At the r2SCAN+D3(BJ) level, ordered SnS₁.₅Te₀.₅ in P3̄m1 (+0.5% biaxial strain parallel to (0001)) shows a lowest optical phonon at the zone centre (negative if imaginary) of 64.26 cm⁻¹.

At the HSE level, IrTaO₄ in I4₁md shows a lowest optical phonon at the zone centre (negative if imaginary) of 117.7 cm⁻¹.

According to HISS, Y₃Co₂Zn in P4/mmm has a lowest optical phonon at the zone centre (negative if imaginary) of 83.72 cm⁻¹.

At the r2SCAN+D3(BJ) level, 2H-SnS₂ in P3̄m1 (+2.25% shear deformation between [11̄00] and [0001]) shows a lowest optical phonon at the zone centre (negative if imaginary) of 207.2 cm⁻¹, a mean lattice thermal conductivity at 300 K of 11.53 W/(m K), a lattice thermal conductivity across the c axis at 300 K of 16.23 W/(m K) and a mean lattice thermal conductivity at 300 K with a single isotope of each element of 11.78 W/(m K). In the lab, SnS2 (P-3m1) shows a thermal conductivity of 3.45 W/(m K) (nanostructure, 16 nm, in the basal plane, 295 K, microfabricated thermoelectric measurement platform).